According to DFT (LDA), ReNbS₄ (P6̄m2) (remark: doubtful: it includes the strain energy of another functional's geometry) has a ΔH_f of -0.9 eV per atom.
According to DFT-PBE, BaCaSn2O6 (P4/mmm) has a G_VRH of 80.82 GPa, a Hill-averaged Young's modulus of 203.3 GPa, a C11 of 262.1 GPa, a C12 of 84.02 GPa and a C13 of 75.12 GPa.
At the PET-MAD-S 1.6 (machine-learned potential) level, In₂ScBN₄ (Pm) shows an average volume per atom of 13 A^3/atom.
According to WC, hexagonal La2O3 (P-3m1) has a calculated bandgap energy of 3.8 eV. In the lab, La2O3 (P-3m1) shows a band gap of 6.0 eV.
According to rev-vdW-DF2, ScGe₂SbTe₅ (P3m1) has an average volume per atom of 29 A^3/atom.
At the DFT-PBE level, Pd₂MnSb (Fm3̄m) (same cell size and shape as MnCo₂Sb) shows a total magnetic moment per atom of 1.0 μ_B/atom. Experimentally, unstrained Pd2MnSb (L21) has a saturation moment per atom of 1.1 μB (spontaneous magnetisation at 4.2 or 5 K).
According to SevenNet-0 (machine-learned potential), stishovite (silica) (P4₂/mnm) has a G_VRH of 207.6 GPa, a Hill-averaged Young's modulus of 509.2 GPa, a C11 of 443.5 GPa, a C12 of 219.2 GPa, a C13 of 201.6 GPa and a C33 of 707.3 GPa. When it is measured, the shear modulus is 220 GPa (stishovite), the Young's modulus is 531 GPa (ultrasonic sound velocities), the C11 is 453 GPa (stishovite (rutile structure), 298 K), the C12 is 211 GPa (stishovite (rutile structure), 298 K), the C13 is 203 GPa (stishovite (rutile structure), 298 K) and the C33 is 776 GPa (stishovite (rutile structure), 298 K).
According to DFT (LDA), AlB2-type niobium diboride has a mean density of states in a window of roughly ±0.2 eV centred on E_F of 0.333 states/eV per atom and an average Fermi velocity of 8.325 10⁵ m/s.
According to DFT-PBE, AlGa₆N₇ (C2/m) ((100) in-plane biaxial strain of -0.5%) has an average volume per atom of 9 A^3/atom.
At the DFT-PBE level, MnMgSe₂ (P4̄m2) (1 GPa) shows an average volume per atom of 25 A^3/atom.
At the DFT-PBEsol level, Ba2SnPbO6 (P4/mmm) (at 4 GPa) (remark: doubtful) shows a mean density of states in a window of roughly ±0.2 eV centred on E_F of 0.031 states/eV per atom.
According to WC, Ni₂Ti₂GeSi (P2₁/m) has a calculated bandgap energy of 0.0 eV.